vacancy-ordered double perovskite K2TiCl6, ε_[110] = +0.8%, uniaxial by DFT-PBEsol => volume 25.6 Å³ per atom [measured: unstrained K2TiCl6 (Fm-3m): volume = 26.08 Å³/atom (diffraction)]
Sn5MgO6 [P4mm, no. 99] by PBE+D3(BJ) => volume 17.3 Å³ per atom
MgSn3O4 [P4mm, no. 99] by rVV10 => volume 18.3 Å³ per atom
AlB5As6 [Amm2, no. 38], pressurized to 1 GPa by GFN1-xTB (tight binding) => volume 16.9 Å³ per atom